First-principles data

PBEsol0 gives InAlSe2 (I-42d, No. 122) a calculated electronic band gap of 2.56 eV. HSE06 hybrid DFT predicts that Hg4Ag (I4/m, No. 87) has a calculated electronic band gap of 0.00 eV. r2SCAN meta-GGA predicts that Ni3Ga (I4/mmm) (-1.5% uniaxial strain along [110]) has a mean ε_trans of 0.578 %. DFT (PBEsol) gives MnFeGe (Pmmn) (+0.8% biaxial strain in the (001) plane) an atomic volume of 12.7 Å^3/atom. MACE-MPA-0 (machine-learned potential) gives Mg2CuAlTe4 (I-42m) a lowest zone-center optical phonon frequency (negative if imaginary) of 52.31 cm⁻¹. DFT (PBEsol) gives Cs5AuAsP (R-3m, No. 166) (R-3m site ordering, fraction of unlike pairs = 0%) an atomic volume of 37.4 Å^3/atom. r2SCAN meta-GGA predicts that In2SnS (Fdd2, No. 43) has a unit-cell edge length a of 8.817 angstrom, a b of 8.818 angstrom, a lattice constant c of 12.79 angstrom, a ρ of 5.080 g/cc and a mean nearest-neighbor separation of 2.695 angstrom. HSE06 hybrid DFT gives Ru3Ga2B2 (Cmmm, No. 65) (uniaxially strained by +3.6% along [001]) a calculated electronic band gap of 0.00 eV. r²SCAN+D4 predicts that C20H20F6O4PS12 (P-1, No. 2) (uniaxially strained by +0.75% along [010]) has an atomic volume of 11.8 Å^3/atom. When unstrained C20H20F6O4PS12 (P-1) is measured, the volume is 12.20 Å³/atom (293 K, diffraction). rev-vdW-DF2 gives TiPt2Al (P4/mmm) (-2% biaxial strain in the (001) plane) (remark: doubtful) a strain energy per atom of 7.045 meV atom⁻¹. mBJ+SOC gives Al2S3 (I4_1md, No. 109) an electron band mass of 0.48 m_0. PET-OMAD-S (machine-learned potential) predicts that ScIn2S4 (R-3m, No. 166) (remark: doubtful: it includes the strain energy of another functional's geometry) has an enthalpy of formation of -0.97 eV atom⁻¹. HSE06 hybrid DFT predicts that Mg5PdIn2 (I4/mmm, No. 139) ((001) plane strained biaxially by -0.5%) has a calculated electronic band gap of 0.00 eV. PBEsol+SOC gives Fe4MnAl2 (R-3m) (at 2 GPa) a net magnetization of 1.40 Bohr magnetons per atom. HSE06 hybrid DFT predicts that ScSeS (P-1) has a calculated E_g^dir of 2.052 eV. DFT (PBEsol) predicts that LaNiRuSn2 (P4/nmm, No. 129) has an enthalpy of formation of -0.52 eV atom⁻¹. HSE06 hybrid DFT gives Cs2WF5 (P4/mmm) (remark: doubtful: it includes the strain energy of another functional's geometry) an enthalpy of formation of -2.32 eV atom⁻¹. DFT (PBEsol) predicts that ZnPbSn2O6 (R3, No. 146) has an atomic volume of 12.6 Å^3/atom. DFT (PBEsol) predicts that Ir3RuO8 (Immm) (+3% uniaxial strain along [100], other dimensions held) has a calculated electronic band gap of 0.00 eV. DFT (PBEsol) predicts that Ir3Co5 (Pmm2, No. 25) has an atomic volume of 11.8 Å^3/atom. r2SCAN meta-GGA predicts that ZrW2AlC2 (P6_3/mmc, No. 194) has a DOS within ~0.4 eV of E_F of 0.433 states/eV per atom. DFT (PBEsol) gives Lu2Cu2SrPbS6 (Amm2, No. 38) an enthalpy of formation of -1.44 eV atom⁻¹. DFT (PBEsol) gives BaSrNiSbO6 (F-43m, No. 216) a DOS within ~0.2 eV of E_F of 0.166 states/eV per atom. r2SCAN meta-GGA gives SnGe3Si10 (R3m, No. 160) ((0001) plane strained biaxially by +2%) an atomic volume of 22.2 Å^3/atom.